Simulation summary

InGaAlN3 [Cm] was studied in PET-OMAD-S+D3(BJ) (machine-learned potential), where its bulk modulus B equals 174 GPa.
Measurements on unstrained NiO (Fm-3m) find a volume of 9.12 Å³/atom (diffraction). NiO [R-3m] (uniaxial strain ∥ [1-100]: -1%) was studied in rigid-ion Morse (force field), where its volume per atom equals 9.1 Å3/atom.